First-principles data

According to PBE+D3(BJ), Sb substituting for Se (site 2 of 4) in 4Hc-TaSe2 [P63mc] (1 in 24) has a lattice parameter a of 3.431 Å, a c-axis length of 24.62 Å, a ⟨dNN⟩ (dopant site, 3-fold coordination) of 2.818 Å and a change in average atomic volume of -0.447 %.
At the DFT (PBE) level, the (11-20) surface of InGaSb2 [P3m1] (6.7 Å film) (remark: doubtful: it includes the strain energy of another functional's geometry) shows a surface energy σ of 0.32 J m-2.
According to DFT (PBEsol), orthorhombic HfNi₄AsP [Cmmm, orthorhombic] has a density of electronic states g(E) within roughly 0.4 eV on either side of the Fermi level of 0.678 states/eV per atom and an E_mix (ref. HfNi₄As₂ and HfNi₄P₂, both P42/mnm) of 4.803 meV/atom.
According to PBE+D3(BJ), an isolated sheet of monoclinic ordered Sb₂Se₁.₅Te₁.₅ [Cm, monoclinic] (2-layer stack) has an energy of cleavage of 0.45 J m-2.
At the revPBE+D3(BJ) level, the (112̄0) rhombohedral ordered InP₀.₅Sb₀.₅ surface [R3m, rhombohedral] (4.4 Å thick film) shows an ionization energy of 5.02 eV.
At the DFT (PBE) level, the (1 1 0) L10 MnGa surface [P4/mmm, tetragonal] (13.4 Å thick film) shows a net magnetization of 1.37 Bohr magnetons per atom.
At the rSCAN level, the (1 1 0) tetragonal Ba₂Te₃ surface [I4₁md, tetragonal] (7.0 Å thick film) shows an EA of 3.45 eV.
According to DFT (PBE), the (0 1 0) orthorhombic ZrTi₂N₃ surface [Immm, orthorhombic] (6.6 Å thick film) has a work function Φ of 2.67 eV.
At the PET-OMAD-S (machine-learned potential) level, trigonal Li₅In₄ [P3̄m1, trigonal] shows a formation enthalpy of -0.33 eV per atom.
According to r2SCAN+rVV10, sulfur incorporated on the boron sublattice (SB) (next to 2 B, 3 Fe and 4 Ni) in orthorhombic FeNiB₂ [Pmn2₁, orthorhombic] (on 1 of 16 sublattice sites) has a density of electronic states g(E) within roughly 0.4 eV on either side of the Fermi level of 0.458 states/eV per atom.
At the r2SCAN+rVV10 level, neutral antisite carbon on the silicon sublattice (CSi) (3-fold site) in trigonal Si₂CGe [P3m1, trigonal] (36-atom cell, chemical potentials of the pure elements) (remark: doubtful: it includes the strain energy of another functional's geometry) shows a formation energy E_f of 5.37 eV.
At the HSE06@PBE level, monoclinic zirconia [P2₁/c, monoclinic] shows a computed Eg of 5.58 eV. In the lab, it shows a band gap of 5.5 eV.